Simulation summary

Task: estimate the PBE+D3(BJ) result for 2H-SnS2 (P-3m1) (-1.5% biaxial strain in the (0001) plane, other dimensions held).
Answer: hole effective mass mh* harmonically averaged over directions 0.782 m0

Task: estimate the PET-OMAD-S (machine-learned potential) result for alpha-Ca.
Answer: Hill shear modulus 8.32 GPa, Young's modulus E in the Hill approximation 21.58 GPa, C11 22.20 GPa, C12 15.45 GPa, C44 14.99 GPa and ν (Hill average) 0.297
In experiments on it, the shear modulus is 7.9 GPa, the Young's modulus is 19.6 GPa (α (Cu type, fcc), 348 K), the C11 is 27 GPa, the C12 is 16 GPa (single crystal), the C44 is 14 GPa (single crystal) and the Poisson's ratio is 0.31 (polycrystal, 295 K).

Task: estimate the PBEsol result for AlB2-type HfB2 (P6/mmm, hexagonal).
Answer: unit-cell parameter a 3.126 Å, cell parameter along the c axis 3.451 Å, mass density 11.38 g/cm³, ⟨dNN⟩ 2.035 Å and average distance from Hf to its 12 nearest neighbors 2.497 Å
Experiment gives HfB2 (P6/mmm) a = 3.141 Å (hexagonal) and a density of 11.21 g/cm³.

Task: estimate the LDA result for D019 AlTi3.
Answer: atomic volume 16 Å^3/atom
Experiment gives it a volume of 16.72 Å³/atom (300 K, diffraction).